Simulation summary

WCl$_{4}$ (tungsten(IV) chloride) [C2/m] by r2SCAN0 → average volume per atom 24.8 Å3/atom
BaMn$_{2}$Sb$_{2}$ (barium manganese antimonide) [I4/mmm] by revPBE → average volume per atom 28.1 Å3/atom
antifluorite disodium selenide [Fm-3m] by hybrid DFT (HSE06) → average volume per atom 26.3 Å3/atom; vs measured: volume 26.31 Å³/atom (diffraction)
B2 HfRu by PBE+D3 → average volume per atom 16.7 Å3/atom; vs measured: volume 16.90 Å³/atom (diffraction)